Li$_2$AuCl (Fm$\bar{3}$m) was studied in PET-OMat-S (machine-learned potential) (remark: without LO-TO splitting), where its top zone-centre optical mode equals 212 cm^-1.
Within r2SCAN+D3(BJ), CH$_5$NO$_2$ (Pc) (pressure: 3 GPa) (remark: without LO-TO splitting) is found to have a top zone-centre optical mode of 3303 cm^-1.
Pb$_3$SnS$_4$ (R$\bar{3}$m) (pressure: 6 GPa) was studied in DFT (LDA) (remark: without LO-TO splitting), where its top zone-centre optical mode equals 259 cm^-1.
Sb$_3$AsO$_4$F$_4$ (P1) was studied in SevenNet-0+D3(BJ) (machine-learned potential) (remark: without LO-TO splitting), where its top zone-centre optical mode equals 660 cm^-1.
Within PBEsol+D3, Ca2PF (Pmmn) (+3% biaxial strain in the (001) plane) (remark: without LO-TO splitting) is found to have a top zone-centre optical mode of 346 cm^-1.
MgZn$_5$O$_6$ (C222) was studied in DFT-r2SCAN (remark: without LO-TO splitting), where its top zone-centre optical mode equals 583 cm^-1.
NaKTe (F-43m) was studied in DFT-PBEsol (remark: without LO-TO splitting), where its top zone-centre optical mode equals 136 cm^-1.
Within r2SCAN+rVV10, In2CdF4 (I4/mmm) (+3.6% biaxial strain in the (001) plane) (remark: without LO-TO splitting) is found to have a top zone-centre optical mode of 361 cm^-1.
Cd2HgZnS4 (Cm) was studied in PET-OMat-S (machine-learned potential) (remark: without LO-TO splitting), where its top zone-centre optical mode equals 296 cm^-1.
Within DFT-r2SCAN, AuBS$_2$ (I$\bar{4}$2d) (remark: without LO-TO splitting) is found to have a top zone-centre optical mode of 620 cm^-1.
Within DFT-r2SCAN, BaSi$_2$ (P6/mmm) (remark: without LO-TO splitting) is found to have a top zone-centre optical mode of 428 cm^-1. Experimentally, BaSi2 (orthorhombic, Pnma) has a highest zone-centre phonon of 486 cm⁻¹ (film, Raman microscopy).
Within DFT (LDA), MgZnTe2 (I-42d) (remark: without LO-TO splitting) is found to have a top zone-centre optical mode of 274 cm^-1.
Within r2SCAN+rVV10, ordered SnCdS$_{0.5}$TeSe$_{0.5}$ (Pm) (remark: without LO-TO splitting) is found to have a top zone-centre optical mode of 177 cm^-1.
Within DFT-PBEsol, RbIF (I4/mmm) (remark: without LO-TO splitting) is found to have a top zone-centre optical mode of 272 cm^-1.
NaNCO (Cmcm) was studied in HSE06+D3(BJ) (remark: without LO-TO splitting), where its top zone-centre optical mode equals 2276 cm^-1.
ICl3 (P-1) (at 6 GPa) was studied in rVV10 (remark: without LO-TO splitting), where its top zone-centre optical mode equals 341 cm^-1.
La$_2$PtPdP$_2$ (P$\bar{6}$m2) was studied in PET-OMat-S (machine-learned potential) (remark: without LO-TO splitting), where its top zone-centre optical mode equals 262 cm^-1.
MgTe (R$\bar{3}$m) (+1% uniaxial strain parallel to [11$\bar{2}$0]) was studied in vdW-DF (remark: without LO-TO splitting), where its top zone-centre optical mode equals 241 cm^-1.
L12 Pd$_3$Sn (Pm$\bar{3}$m) ((110) in-plane biaxial strain of +1%) was studied in DFT-r2SCAN (remark: without LO-TO splitting), where its top zone-centre optical mode equals 198 cm^-1.
Within DFT-PBEsol, Cu$_2$SiS$_2$Te (Imm2) (pressure: 16 GPa) (remark: without LO-TO splitting) is found to have a top zone-centre optical mode of 603 cm^-1.
Ag$_4$SnSb (P4/mmm) ((110) in-plane biaxial strain of +0.5%) was studied in DFT-HSE06 (remark: doubtful: the k-mesh, or the interpolation on it, may be too coarse; without LO-TO splitting), where its top zone-centre optical mode equals 142 cm^-1.
Within PET-OMAD-S (machine-learned potential), In4PAs3 (P-4m2) (remark: without LO-TO splitting) is found to have a top zone-centre optical mode of 301 cm^-1.
Within DFT-HSE06, cotunnite-type CaF$_2$ (remark: without LO-TO splitting) is found to have a top zone-centre optical mode of 420 cm^-1. In the lab, CaF2 (fluorite, Fm-3m) shows a highest zone-centre phonon of 323 cm⁻¹ (single crystal, 300 K, Raman spectroscopy).
Hg$_6$S$_3$Se$_2$Te (P3m1) (at the lattice parameters of Cd$_6$S$_3$Se$_2$Te) was studied in DFT-r2SCAN (remark: without LO-TO splitting), where its top zone-centre optical mode equals 272 cm^-1.